stannite Ag<sub>2</sub>ZnSnS<sub>4</sub>, under 6 GPa by GLLB-SC -> computed band gap 1.4 eV
ZnTe (P6<sub>3</sub>/mmc), initially NiAs-type by PBEsol -> volume 23 Å³/atom; vs expt.: ZnTe (F-43m): volume 28.08 Å³/atom (diffraction)
C52H62Si2 (P-1), at 1.5 GPa by r²SCAN+D3(BJ) -> volume 8 Å³/atom; vs expt.: C52H62Si2 (P-1) at ambient pressure: volume 9.34 Å³/atom (123 K, diffraction)
P<sub>2</sub>Se<sub>3</sub> (P-3m1) by rev-vdW-DF2 -> formation energy 0.0 eV/atom
ordered Si<sub>0.5</sub>Ge<sub>1.5</sub>N<sub>2</sub>O (P1) by PBEsol (remark: doubtful) -> hole mass (harmonic mean over directions) 2.551 m_e
Ti<sub>4</sub>PdPtNi<sub>2</sub>Si<sub>4</sub> (Pm) by MACE-MPA-0 (machine-learned potential) -> lowest optical phonon at the zone centre (negative if imaginary) 96.08 cm⁻¹
Ru<sub>2</sub>NiAl (Fm-3m), (001) plane strained biaxially by -1% by r2SCAN -> density 9.453 g/cm³, mean distance to the nearest neighbour 2.542 Å, shortest distance from Ni to its first shell of neighbours 2.542 Å, longest distance from Ni to its first shell of neighbours 2.542 Å, strain normal to the (001) plane 1.358 %
Heusler NbCo<sub>2</sub>Al (Fm-3m), under 2 GPa by HSE06 -> computed band gap 0.0 eV